Crystal, Symmetry, experimental value, Theory, Remark, Mean atomic volume [A^3/atom]
CoMn, R-3m, -, PBEsol, doubtful, 10.2
Cu3TaSeS3, R3m, -, PBEsol, -, 20.4
zincblende gallium nitride, F-43m, GaN (P63mc): volume = 11.52 Å³/atom (diffraction), PET-MAD-S 1.6 (machine-learned potential), -, 11.4
niobium tetratelluride (NbTe4), P4/mcc, volume = 27.67 Å³/atom (diffraction), PBE, -, 30.1
calcite-type titanium borate, -, volume = 9.42 Å³/atom (diffraction), SevenNet-l3i5 (machine-learned potential), -, 9.6
iron(II) fluoride (FeF2), P42/mnm, volume = 12.16 Å³/atom (diffraction), PBEsol, not the ground state, 11.7
BaCd2Sb2, P-3m1, -, PBE, -, 33.5
ordered ZrSe0.75S1.25, P1, -, PET-MAD-S 1.6 (machine-learned potential), -, 22.2
ZnI2, P-3m1, -, PET-MAD-S 1.6+D3(BJ) (machine-learned potential), -, 31.5
Ga2Al2NP3, Cm, -, MACE-MPA-0 (machine-learned potential), -, 17.9
zinc oxide (ZnO), F-43m, "ZnO (P63mc): volume = 11.90 Å³/atom (298 K, diffraction)", LDA, -, 11.5
RbSmTe2, R-3m, -, CHGNet 0.3.0 (machine-learned potential), -, 39.8
BaSrHfTiO6, Pmm2, -, MACE-MPA-0 (machine-learned potential), -, 13.8
Fe2AlGaF10, C2/m, -, SevenNet-0 (machine-learned potential), -, 12.8
defect chalcopyrite cadmium gallium selenide, I-4, volume = 25.28 Å³/atom (diffraction), revPBE, -, 28.4
ordered In0.5Ga0.5P0.5Sb0.5, R3m, -, MACE-MPA-0 (machine-learned potential), -, 28.7